YNi2Cu4 (I4/mmm, tetragonal)
functional: r2SCAN
phonon-limited resistivity at 300 K: 13.1 μΩ cm

TiMoSi2 (Pmn2_1, orthorhombic)
functional: r2SCAN
remark: doubtful
phonon-limited resistivity at 300 K: 89.8 μΩ cm

Pd2GeSb (Pmc2_1, orthorhombic), lattice fixed to that of Rh2GeSb
functional: PBEsol
phonon-limited resistivity at 300 K: 24.0 μΩ cm

Cr3Si-type Nb3Sb, (110) biaxial strain, ε = +1.2%
functional: PBEsol
phonon-limited resistivity at 300 K: 62.5 μΩ cm
observed: unstrained Nb3Sb (Pm-3n): resistivity = 72 μΩ cm (single crystal, 300 K, four-probe ac)

T′-phase lanthanum cuprate, (001) biaxial strain, ε = +2%
functional: r2SCAN
phonon-limited resistivity at 300 K: 55.2 μΩ cm

TiTa2Ru (Immm, orthorhombic)
functional: r2SCAN
phonon-limited resistivity at 300 K: 9.4 μΩ cm

ruthenium monoboride (RuB) (I4_1md, tetragonal)
functional: r2SCAN
phonon-limited resistivity at 300 K: 28.9 μΩ cm

Sr2Pd3Ge (R-3m, rhombohedral)
functional: PBEsol
phonon-limited resistivity at 300 K: 22.5 μΩ cm